DFT results

1. Mo2WSi6 in C222: r²SCAN (remark: doubtful: the gap is so narrow that the bands may be crossed or inverted) theoretical direct band gap 0.688 eV
2. ordered Hf0.25Zr0.5Ti0.25O2 in C222, -1% biaxial strain in the (001) plane: LDA strain-induced change in total energy 1.635 meV atom⁻¹, average in-plane normal stress (+ tensile, − compressive) -1.877 GPa
3. titanium(IV) sulfide, atomically thin sheet: MS2 ionization energy 6.06 eV
4. InAl3O6 in Pm: GW (G0W0 from PBEsol) theoretical direct band gap 4.025 eV
5. Ga2PAs in R3m, on the lattice of In2PAs: GFN1-xTB (tight binding) Voigt–Reuss–Hill shear modulus 25.26 GPa, E_Hill 58.09 GPa, single-crystal elastic constant C11 62.47 GPa, single-crystal elastic constant C12 11.80 GPa, single-crystal elastic constant C13 8.53 GPa, single-crystal elastic constant C33 66.06 GPa
6. ordered Sr0.5Ca0.5MnBi2 in P4mm: PBEsol (remark: not the ground state; doubtful: it includes the strain energy of another functional's geometry) ΔHf -0.22 eV/atom
7. Sc5GaN6 in Amm2: LAK mh* (harmonic average over directions) 0.403 m_e
8. Cd6SnSeTe6 in Cm: PET-OMAD-S (machine-learned potential) (remark: doubtful) volume 26.7 Å3/atom
9. MgAu6Zn in P4/mmm: LDA density of states N(E) averaged over approximately EF ± 0.2 eV 0.324 states/eV per atom
10. ZrSi2N4 in Cc, on the lattice of GeSi2N4: PBE0@PBE theoretical band gap 3.88 eV
11. SnNiCu2 in Pmmn: PBE volume 14.3 Å3/atom [measured: SnNiCu2 (Fm-3m): volume = 13.26 Å³/atom (diffraction)]
12. PbBaCl6 in R-3m: HSE06 theoretical band gap 1.51 eV
13. InGaAlN3 in Imm2: PBEsol CBM effective mass 0.15 m_e
14. Al2In2Ba in Imm2: r²SCAN+D3(BJ) (remark: doubtful: it includes the strain energy of another functional's geometry) ΔHf -0.36 eV/atom
15. ordered Ge0.5Si0.5O2 in Cc: PBE cell parameter a 5.132 angstrom, b-axis lattice constant 8.873 angstrom, unit cell dimension c 8.517 angstrom, density 2.822 g/cm3, average nearest-neighbor distance 1.650 angstrom, conventional-cell β 91.50 degrees
16. Al2PAs in R3m: PBE+D3(BJ) (remark: doubtful: it includes the strain energy of another functional's geometry) energy difference ΔE with respect to the Cc phase 4.29 meV atom⁻¹
17. CdI2-type ferrous bromide: LDA density of states N(E) averaged over approximately EF ± 0.2 eV 1.008 states/eV per atom, average electron speed at the Fermi level 1.107 10⁵ m/s, spin polarisation of the electronic states near the Fermi level -100 %, maximum local spin moment 3.338 μB [measured: ordered moment = 4.4 μB (CdI2-type, for Fe)]
18. indium(II) selenide, atomically thin sheet, +2.4% biaxial strain in its plane: rSCAN (remark: doubtful) mh* (harmonic average over directions) 2.521 m_e
19. GeSi3C3Sn in P3m1, -1.6% uniaxial strain along [11-20]: PBE+D3(BJ) density of states N(E) averaged over approximately EF ± 0.2 eV 0.127 states/eV per atom, strain-induced change in total energy 2.196 meV atom⁻¹, uniaxial stress (+ tensile, − compressive) -3.016 GPa
20. ordered PdGe0.5Si0.5 in Pmc2_1, +1.5% shear strain between [001] and [010]: PBEsol theoretical band gap 0.00 eV
21. sodium ferrite in C2/m, +0.5% biaxial strain in the (100) plane: SevenNet-0+D3(BJ) (machine-learned potential) strain-induced change in total energy 0.345 meV atom⁻¹, average in-plane normal stress (+ tensile, − compressive) 1.023 GPa
22. NiPt2Rh in P3m1: PBE density 15.96 g/cm3, average nearest-neighbor distance 2.625 angstrom, cell parameter a 2.730 angstrom, unit cell dimension c 8.896 angstrom, Pt-site bond length averaged over the 12 nearest neighbours 2.772 angstrom
23. α-Cs3Sb2Cl9 in P321: GLLB-SC CBM effective mass 1.16 m_e
24. ordered YSc0.5In0.5N2 in R3m, -3.6% biaxial strain in the (0001) plane: PBE CBM effective mass 0.34 m_e